Simulation summary

Within PBEsol, GeVN2 (R-3m) is found to have a density of electronic states g(E) within roughly 0.2 eV on either side of the Fermi level of 0.456 states/eV per atom, a Fermi-surface average of v_F of 2.803 10⁵ m/s, a degree of spin polarisation around E_F of 22.96 % and a largest local magnetic moment (spin contribution) of 0.785 μ_B. Within GFN1-xTB (tight binding), WTiS3Se (P3m1) (remark: doubtful: it relaxed to a cell whose proportions differ from the given one's by over 8%) is found to have a density of electronic states g(E) within roughly 0.2 eV on either side of the Fermi level of 0.516 states/eV per atom. Within WC, Cu3Se2 (P4mm) (on the lattice of Cu3Te2) is found to have a density of electronic states g(E) within roughly 0.2 eV on either side of the Fermi level of 0.627 states/eV per atom. TaNbN (P4/nmm) (+2% biaxial strain in the (110) plane, other dimensions held) was studied in PBEsol, where its density of electronic states g(E) within roughly 0.2 eV on either side of the Fermi level equals 0.608 states/eV per atom, its energy difference ΔE with respect to the unstrained lattice equals 18.81 meV per atom and its mean in-plane stress (negative in compression) equals 11.23 GPa. Within revPBE, SiSn (P3m1) is found to have a density of electronic states g(E) within roughly 0.2 eV on either side of the Fermi level of 0.167 states/eV per atom. TiN (+2% biaxial strain in the (110) plane) was studied in PBEsol, where its density of electronic states g(E) within roughly 0.2 eV on either side of the Fermi level equals 0.419 states/eV per atom, its Fermi-surface average of v_F equals 7.028 10⁵ m/s, its energy difference ΔE with respect to the unstrained lattice equals 13.52 meV per atom and its mean in-plane stress (negative in compression) equals 11.60 GPa. AlB3N2As2 (Pmm2) (on the lattice of AlB3N2P2) was studied in PBEsol (remark: doubtful: this method may have relaxed the cell to another structure than the given one), where its density of electronic states g(E) within roughly 0.2 eV on either side of the Fermi level equals 0.291 states/eV per atom. Within PBEsol, Sr2ZrRuO6 (I4/m) is found to have a density of electronic states g(E) within roughly 0.2 eV on either side of the Fermi level of 0.271 states/eV per atom, a degree of spin polarisation around E_F of -96.14 % and a largest local magnetic moment (spin contribution) of 1.079 μ_B. BaFeO3 (P6_3/mmc) was studied in PBEsol, where its density of electronic states g(E) within roughly 0.2 eV on either side of the Fermi level equals 0.303 states/eV per atom, its degree of spin polarisation around E_F equals -99.98 % and its largest local magnetic moment (spin contribution) equals 1.674 μ_B. A sheet of NbWSe4 (+1% biaxial strain in its plane) was studied in GFN1-xTB (tight binding), where its density of electronic states g(E) within roughly 0.2 eV on either side of the Fermi level equals 0.712 states/eV per atom, its energy difference ΔE with respect to the unstrained lattice equals 1.715 meV per atom and its mean in-plane stress (σ_xx + σ_yy)/2 (negative in compression) equals 0.803 N/m. HfSi3C2Ge2 (Amm2) (at 10 GPa) was studied in PBEsol, where its density of electronic states g(E) within roughly 0.2 eV on either side of the Fermi level equals 0.189 states/eV per atom. Nb2CN (C2/m) was studied in PBE, where its density of electronic states g(E) within roughly 0.2 eV on either side of the Fermi level equals 0.366 states/eV per atom. Within LDA, RuIrCuPt (P4mm) is found to have a density of electronic states g(E) within roughly 0.2 eV on either side of the Fermi level of 0.662 states/eV per atom and a Fermi-surface average of v_F of 4.886 10⁵ m/s. Within LDA, CrMnCl3Br3 (R3) is found to have a density of electronic states g(E) within roughly 0.2 eV on either side of the Fermi level of 2.273 states/eV per atom, a largest local magnetic moment (spin contribution) of 0.001 μ_B and a degree of spin polarisation around E_F of 99.62 %. Within PBEsol, ZrHfSi2 (Pmmn) is found to have a density of electronic states g(E) within roughly 0.2 eV on either side of the Fermi level of 0.424 states/eV per atom. Hf2Si3CGe4 (R3m) was studied in r²SCAN (remark: doubtful), where its density of electronic states g(E) within roughly 0.2 eV on either side of the Fermi level equals 0.403 states/eV per atom. Cd3In (Pm-3m) was studied in r²SCAN, where its density of electronic states g(E) within roughly 0.2 eV on either side of the Fermi level equals 0.315 states/eV per atom, its Fermi-surface average of v_F equals 14.24 10⁵ m/s, its elastic stiffness coefficient c11 equals 80.60 GPa, its elastic stiffness coefficient c12 equals 35.22 GPa and its elastic stiffness coefficient c44 equals -1.41 GPa. Within PBEsol, NbSiO4 (Cmmm) is found to have a density of electronic states g(E) within roughly 0.2 eV on either side of the Fermi level of 0.197 states/eV per atom. Within PBE, FeCoNi (P3m1) is found to have a density of electronic states g(E) within roughly 0.2 eV on either side of the Fermi level of 1.160 states/eV per atom, a Fermi-surface average of v_F of 2.554 10⁵ m/s, a degree of spin polarisation around E_F of -70.10 % and a largest local magnetic moment (spin contribution) of 2.446 μ_B. Co2Ni2Cu (R-3m) (-1.5% biaxial strain in the (0001) plane) was studied in PBEsol, where its density of electronic states g(E) within roughly 0.2 eV on either side of the Fermi level equals 1.055 states/eV per atom, its degree of spin polarisation around E_F equals -68.51 %, its largest local magnetic moment (spin contribution) equals 1.591 μ_B, its energy difference ΔE with respect to the unstrained lattice equals 7.301 meV per atom and its mean in-plane stress (negative in compression) equals -7.925 GPa. Within SCAN, ScZrGa2 (Pmmm) is found to have a density of electronic states g(E) within roughly 0.2 eV on either side of the Fermi level of 0.756 states/eV per atom and a Fermi-surface average of v_F of 3.691 10⁵ m/s. Experiment gives LaFeO3 (Pnma) an ordered moment of 4.6 μB (for Fe). Within WC, rhombohedral LaFeO3 (spins ferromagnetic) is found to have a density of electronic states g(E) within roughly 0.2 eV on either side of the Fermi level of 0.577 states/eV per atom, a degree of spin polarisation around E_F of -53.12 % and a largest local magnetic moment (spin contribution) of 2.849 μ_B. Within PBEsol, Ti2GaAl (P4/mmm) is found to have a density of electronic states g(E) within roughly 0.2 eV on either side of the Fermi level of 0.819 states/eV per atom and a Fermi-surface average of v_F of 3.490 10⁵ m/s. NbTaN2 (P-3m1) (on the lattice of HfTaN2) was studied in PBE (remark: doubtful: the average over energy may be far from the value at the Fermi level itself, and can even change the other way), where its density of electronic states g(E) within roughly 0.2 eV on either side of the Fermi level equals 0.363 states/eV per atom. SnGe3 (P3m1) (+1.5% biaxial strain in the (11-20) plane) was studied in r²SCAN, where its density of electronic states g(E) within roughly 0.2 eV on either side of the Fermi level equals 0.051 states/eV per atom, its energy difference ΔE with respect to the unstrained lattice equals 4.577 meV per atom and its mean in-plane stress (negative in compression) equals 2.018 GPa. PtPdSi2 (Pmc2_1) (-0.75% uniaxial strain along [010]) was studied in PBE, where its density of electronic states g(E) within roughly 0.2 eV on either side of the Fermi level equals 0.246 states/eV per atom, its energy difference ΔE with respect to the unstrained lattice equals 0.502 meV per atom and its uniaxial stress (+ tensile, − compressive) equals -1.218 GPa. Nb3N2 (R-3m) (+3% biaxial strain in the (0001) plane) was studied in LDA, where its density of electronic states g(E) within roughly 0.2 eV on either side of the Fermi level equals 0.523 states/eV per atom. Experiment gives unstrained SrMn2As2 (trigonal CaAl2Si2-type, P-3m1) an ordered moment of 3.6 μB (for Mn, neutron diffraction). SrMn2As2 (P-3m1) (+2% biaxial strain in the (0001) plane, other dimensions held) was studied in PBEsol (remark: not the ground state), where its density of electronic states g(E) within roughly 0.2 eV on either side of the Fermi level equals 0.869 states/eV per atom, its degree of spin polarisation around E_F equals -29.81 %, its largest local magnetic moment (spin contribution) equals 2.561 μ_B, its energy difference ΔE with respect to the unstrained lattice equals 6.269 meV per atom and its mean in-plane stress (negative in compression) equals 2.584 GPa. Within r²SCAN, TiPtTe4 (P2/m) (at 6 GPa) is found to have a density of electronic states g(E) within roughly 0.2 eV on either side of the Fermi level of 0.468 states/eV per atom, a degree of spin polarisation around E_F of 33.06 % and a largest local magnetic moment (spin contribution) of 0.251 μ_B. Within SCAN, PtSe (F-43m) is found to have a density of electronic states g(E) within roughly 0.2 eV on either side of the Fermi level of 0.815 states/eV per atom and a Fermi-surface average of v_F of 6.791 10⁵ m/s. GaPb3 (Fm-3m) was studied in PBE, where its density of electronic states g(E) within roughly 0.2 eV on either side of the Fermi level equals 0.636 states/eV per atom. Fe4Pd (Fmmm) (on the lattice of Fe4Ni) was studied in LDA, where its density of electronic states g(E) within roughly 0.2 eV on either side of the Fermi level equals 0.980 states/eV per atom, its degree of spin polarisation around E_F equals 17.85 % and its largest local magnetic moment (spin contribution) equals 2.293 μ_B.